{"formula": "Al3SbAs2", "sg": "P3m1", "case": "[11-20]–[1-100] shear strain: +6.75%", "xc": "DFT-PBE", "remark": "without LO-TO splitting", "top optical phonon [cm⁻¹]": 358}
{"formula": "PbZn2N2", "sg": "P2/m", "xc": "PET-OMat-S (machine-learned potential)", "remark": "without LO-TO splitting", "top optical phonon [cm⁻¹]": 631}
{"formula": "GaAl2Bi3", "sg": "Imm2", "xc": "SevenNet-l3i5+D3(BJ) (machine-learned potential)", "remark": "without LO-TO splitting", "top optical phonon [cm⁻¹]": 239}
{"formula": "LaPb2", "sg": "P6/mmm", "xc": "DFT-PBEsol", "remark": "without LO-TO splitting", "top optical phonon [cm⁻¹]": 91}
{"formula": "zinc-blende GaAs", "sg": "F-43m", "xc": "DFT (LDA)", "remark": "without LO-TO splitting", "top optical phonon [cm⁻¹]": 272, "measured": "highest zone-centre phonon 269 cm⁻¹ (far-infrared ellipsometry)"}
{"formula": "HfSnS2Se2", "sg": "P3m1", "case": "ε_[11-20] = -2.25%, uniaxial", "xc": "r2SCAN+D3(BJ)", "remark": "without LO-TO splitting", "top optical phonon [cm⁻¹]": 339}
{"formula": "BiPSeTe2", "sg": "R3m", "xc": "PBE+D3(BJ)", "remark": "without LO-TO splitting", "top optical phonon [cm⁻¹]": 263}
{"formula": "ScAlN2", "sg": "P-6m2", "case": "keeping the InAlN2 lattice", "xc": "DFT-PBEsol", "remark": "without LO-TO splitting", "top optical phonon [cm⁻¹]": 623}
{"formula": "BeCdHgSe3", "sg": "P3m1", "xc": "DFT-PBEsol", "remark": "without LO-TO splitting", "top optical phonon [cm⁻¹]": 517}
{"formula": "D03 Fe3Ga", "sg": "Fm-3m", "xc": "PET-OMat-S (machine-learned potential)", "remark": "without LO-TO splitting", "top optical phonon [cm⁻¹]": 267}
{"formula": "cubic zirconium carbide", "xc": "DFT-PBE", "remark": "without LO-TO splitting", "top optical phonon [cm⁻¹]": 420, "measured": "zone-centre TO phonon 13 THz (zone-centre optical mode, TO and LO not distinguished)"}
{"formula": "Hf2GeSiO8", "sg": "Pmmm", "xc": "PET-OMAD-S (machine-learned potential)", "remark": "without LO-TO splitting", "top optical phonon [cm⁻¹]": 922}
{"formula": "CoNi3GeSi3", "sg": "Pm", "xc": "MACE-MPA-0 (machine-learned potential)", "remark": "without LO-TO splitting", "top optical phonon [cm⁻¹]": 359}
{"formula": "niccolite (nickel arsenide)", "case": "at a pressure of 5 GPa", "xc": "DFT-PBEsol", "remark": "without LO-TO splitting", "top optical phonon [cm⁻¹]": 324}
{"formula": "N-melilite La2Si3N4O3", "xc": "MACE-MPA-0 (machine-learned potential)", "remark": "without LO-TO splitting", "top optical phonon [cm⁻¹]": 1013}
{"formula": "GaAlN2", "sg": "R3m", "case": "+2% biaxial strain parallel to (0001)", "xc": "DFT-PBE", "remark": "without LO-TO splitting", "top optical phonon [cm⁻¹]": 679}
{"formula": "AgCu2Ni", "sg": "F-43m", "xc": "EAM (force field)", "remark": "without LO-TO splitting", "top optical phonon [cm⁻¹]": 213}
{"formula": "K2PbCuBr6", "sg": "Fm-3m", "xc": "PET-OMat-S (machine-learned potential)", "remark": "without LO-TO splitting", "top optical phonon [cm⁻¹]": 165}
{"formula": "PdPtNi2", "sg": "R-3m", "xc": "EAM (force field)", "remark": "without LO-TO splitting", "top optical phonon [cm⁻¹]": 258}
{"formula": "Hf4Ga3Al", "sg": "Pmmm", "xc": "MACE-MPA-0 (machine-learned potential)", "remark": "without LO-TO splitting", "top optical phonon [cm⁻¹]": 281}
{"formula": "Li2NbTaO6", "sg": "R-3", "xc": "DFT-PBE", "remark": "without LO-TO splitting", "top optical phonon [cm⁻¹]": 868}
{"formula": "SiC (silicon carbide)", "sg": "Imm2", "xc": "PET-OMAD-S (machine-learned potential)", "remark": "without LO-TO splitting", "top optical phonon [cm⁻¹]": 904, "measured": "SiC (3C (zinc blende), F-43m): highest zone-centre phonon 797.5 cm⁻¹ (292 K, FTIR reflectance)"}
{"formula": "AuInSe2", "sg": "P3m1", "xc": "MACE-MPA-0 (machine-learned potential)", "remark": "without LO-TO splitting", "top optical phonon [cm⁻¹]": 183}
{"formula": "TaSi", "sg": "Cmmm", "xc": "PET-MAD-S 1.6 (machine-learned potential)", "remark": "without LO-TO splitting", "top optical phonon [cm⁻¹]": 397}